Simulation summary

[HSE06] Cu₄Rh₄(TeO₄)(SO₄)₇ (Cm): formation energy from the elements = -1.1 eV per atom
[r²SCAN] Ni₃In₇ (Im3̄m): formation energy from the elements = -0.2 eV per atom [expt.: formation enthalpy -176.9 kJ/mol (298.15 K, experimental value quoted from Schmid)]
[r2SCAN+rVV10] NbNi (Pmma): formation energy from the elements = -0.1 eV per atom [expt.: NbNi (phase not stated): formation enthalpy -45.2 kJ/mol]
[r²SCAN] Hf₁₅VO₃₂ (P1): formation energy from the elements = -3.7 eV per atom